{"compound": "Bi₁₂SnO₂₀", "space_group": "I23", "method": "DD-RSH-CAM with spin-orbit coupling", "computed band gap [eV]": 3.85, "measured": "band gap 2.86 eV (powder, 295 K, diffuse reflectance)"}
{"compound": "AgInSnSe₂S₂", "space_group": "Imma", "method": "DD-r²SCANH with spin-orbit coupling", "computed band gap [eV]": 1.22}
{"compound": "Ir₅Cd₂SiB₂", "space_group": "P4/mbm", "method": "r2SCAN", "computed band gap [eV]": 0.00}
{"compound": "Bi₂Si₄O₁₁", "space_group": "P4₂/m", "method": "r2SCAN", "computed band gap [eV]": 4.84}